DFT results

Compound & Symmetry & Case & Theory & Remark & Result & measured \\
\hline
RhY4Te3 & Cmmm & - & SevenNet-l3i5 (machine-learned potential) & - & bulk modulus K 49 GPa & - \\
tantalum pentoxide & Pnma & - & PET-OMat-S (machine-learned potential) & - & cell volume per atom 14 Å³/atom & Ta2O5 (Pmmm): volume = 12.73 Å³/atom (diffraction) \\
ZnPtMnTi & I-4m2 & - & MACE-MPA-0 (machine-learned potential) & doubtful & cell volume per atom 15 Å³/atom & - \\
CoIrHfSc & F-43m & +2% biaxial strain in the (110) plane & hybrid DFT (HSE06) & - & net spin moment 0.3 μ_B/atom & - \\